crystal & symmetry & case & functional & volume [Å³ per atom] & measured \\
\hline
zinc-blende GaP & F-43m & +1% biaxial strain in the (001) plane & DFT (r2SCAN) & 20 & unstrained GaP (F-43m): volume 20.24 Å³/atom (diffraction) \\
AlGaN$_{3}$Sc & No. 156 & - & PET-OMAD-S (machine-learned potential) & 10 & - \\
cubic lutetium dihydride & - & (001) biaxial strain, ε = +2.25% & DFT (LDA) & 10 & unstrained LuH2 (Fm-3m): volume 10.62 Å³/atom (diffraction) \\
AlBP$_{2}$ & No. 160 & +1% axial strain in the [11$\bar{2}$0] direction & PET-OMat-S (machine-learned potential) & 16 & - \\
rutile iridium oxide & - & (001) biaxial strain, ε = +1.2% & SevenNet-0 (machine-learned potential) & 11 & unstrained IrO2 (P42/mnm): volume 10.68 Å³/atom (diffraction) \\
Ca & Im-3m & - & DFT (PBEsol) & 40 & Ca (Fm-3m): volume 43.93 Å³/atom (298 K, diffraction) \\
Hg$_{2}$Te$_{3}$Zn & No. 156 & - & DFT (PBEsol) & 32 & - \\
lithium cyanamide (Li$_{2}$CN$_{2}$) & No. 139 & - & PET-MAD-S 1.6 (machine-learned potential) & 12 & volume 11.78 Å³/atom (diffraction) \\